We ran SOGGA on CuAg (P6/mmm) (on the lattice of CuIn) (remark: without LO-TO splitting) and found that its highest Γ-point phonon frequency is 199 1/cm.
We ran DFT-r2SCAN on Li3PSSe3 (Cm) and found that its atomic volume is 22.1 Å³/atom.
We ran DFT-r2SCAN on CdPbS3Sn (P3m1) (biaxially strained by -1.5% in the (0001) plane) and found that its lowest optical phonon frequency at Γ (imaginary shown as negative) is 49.28 1/cm.
When LaNiSr2 (P4mm) is calculated with PBEsol+DMFT, the maximum PM-phase persistent d-shell moment is 0.054 μ_B, the largest equal-time local magnetic moment of any d shell is 0.974 μ_B and the quasiparticle mass enhancement factor m*/m_b is 1.072.
We ran DFT-r2SCAN on Hf4N3O (Cmmm) and found that its formation energy from the elements is -1.99 eV/atom.
We ran DFT-r2SCAN on CdSeTeZn (P3m1) (biaxially strained by -4.5% in the (0001) plane) and found that its atomic volume is 27.0 Å³/atom.
We ran DFT-HSE06 on MgAl2Se4 (I-42m) (+1.5% biaxial strain in the (001) plane) and found that its theoretical E_g^dir is 3.052 eV, its strain energy per atom is 2.855 meV/atom and its mean in-plane stress (negative in compression) is 1.176 GPa.
We ran DFT-r2SCAN on ZnIr2Sn2 (P-3m1) and found that its electrical resistivity at 300 K is 16.1 uOhm cm.
When Al4PSb3 (P-43m) is calculated with PET-OMat-S (machine-learned potential), the maximum zone-centre vibrational frequency of the computational cell is 349.8 1/cm.
We ran SG4 on AlZn3Zr2 (Pmm2) and found that its atomic volume is 16.9 Å³/atom.
When CoFe2Ni2Pt (P4mm) (biaxially strained by -0.8% in the (110) plane) is calculated with PBEsol+SOC, the magnetization M is 1.44 μB per atom.
When HfS3Se5Zr3 (P3m1) is calculated with rVV10, the lowest optical phonon frequency at Γ (imaginary shown as negative) is 16.30 1/cm.
When PdTa2 (Fmmm) is calculated with RPA@r2SCAN, the formation energy from the elements is -0.24 eV/atom.
We ran DFT-PBEsol on PtPdAgIn (Pmmm) and found that its formation energy from the elements is -0.36 eV/atom.
We ran DFT-PBEsol on Ga3Al2P3Sb2 (Imm2) and found that its formation energy from the elements is -0.30 eV/atom.
We ran SevenNet-0 (machine-learned potential) on Ag2HgSiO4 (I-42m) and found that its atomic volume is 15.1 Å³/atom.
When ScInN2 (P-4m2) (+1.5% uniaxial strain along [001], other dimensions held) is calculated with DFT-r2SCAN, the average nearest-neighbor distance is 2.133 Å, the shortest N–neighbor distance in the first coordination shell is 2.116 Å and the longest N–neighbour distance in the first coordination sphere is 2.186 Å.
When AuBa2Sb (R-3m) is calculated with PET-MAD-S 1.6+D3(BJ) (machine-learned potential), the atomic volume is 34.3 Å³/atom.
Experiment gives Ir3V (Pm-3m) a volume of 13.83 Å³/atom (diffraction). We ran DFT-PBEsol on Ir3V (P63/mmc) and found that its atomic volume is 13.6 Å³/atom.
We ran rVV10 on Ba2As (I4/mmm) and found that its mean density of states in a window of roughly ±0.4 eV centred on E_F is 0.664 states/eV per atom.
When Cs2SrF4 (I4/mmm) (-0.5% biaxial strain in the (001) plane) is calculated with DFT-HSE06, the lowest optical phonon frequency at Γ (imaginary shown as negative) is 32.85 1/cm.
When Cu8PdPt (P4/m) is calculated with DFT-r2SCAN, the atomic volume is 12.3 Å³/atom.
When Cl4GeSi (Pmn21) is calculated with r2SCAN+D3(BJ)-ATM, the formation energy referenced to the Pnma phases of SiCl2 and GeCl2 is 0.269 meV/atom.
When PdV (Pmma) (uniaxial strain ∥ [100]: -0.75%) is calculated with HSE12, the theoretical band-gap energy is 0.00 eV.